crystal  symmetry  case  method  result  experiment
CoCuMoNi  I-4m2  -  PET-OMat-S (machine-learned potential)  GH 71.85 GPa; aggregate Young's modulus Y (VRH) 193.8 GPa; second-order elastic constant C11 261.7 GPa; second-order elastic constant C12 201.4 GPa; second-order elastic constant C13 174.6 GPa; second-order elastic constant C33 294.7 GPa  -
LiHF2 (lithium bifluoride)  R-3m  -  PBE  V/N 8.9 Å³/atom  -
graphite (carbon)  P63/mmc  +2.4% biaxial strain in the (0001) plane  rev-vdW-DF2  lattice strain perpendicular to the (0001) planes 0.409 %  -
AlGa2P2Sb  I-4m2  -  HSE06@PBE  theoretical minimum direct band gap 1.201 eV  -
zincblende gallium arsenide  -  -1.2% uniaxial strain along [110]  GFN1-xTB (tight binding)  V/N 24.0 Å³/atom  unstrained GaAs (F-43m): volume = 22.59 Å³/atom (diffraction)
N2NaTa  R-3m  -2.4% biaxial strain in the (11-20) plane  PBE  theoretical minimum direct band gap 1.672 eV  -
KMgBi  P4/nmm  -  PBEsol  average electron effective mass 0.06 m0  -
WC-type NbN  P-6m2  at 3 GPa  r²SCAN  theoretical Eg 0.00 eV  NbN (Fm-3m) at ambient pressure: band gap = 0 eV (a metal, no gap)
Ge2TaZr  P4/mmm  -  PBE  V/N 19.3 Å³/atom  -
B2 ScRu  Pm-3m  -  r²SCAN  V/N 16.4 Å³/atom  volume = 16.43 Å³/atom (diffraction)
orthorhombic SiS2  Ibam  -2.4% biaxial strain in the (100) plane  PBE+D3(BJ)  d_max from S to its first coordination shell 2.132 Å; lattice strain perpendicular to the (100) planes 1.545 %  -
half-Heusler NiSbTi  -  -  AM05  average DOS within approximately ±0.2 eV of the Fermi level 1.211 states/eV per atom; mean carrier speed at the Fermi energy 2.348 10⁵ m/s  -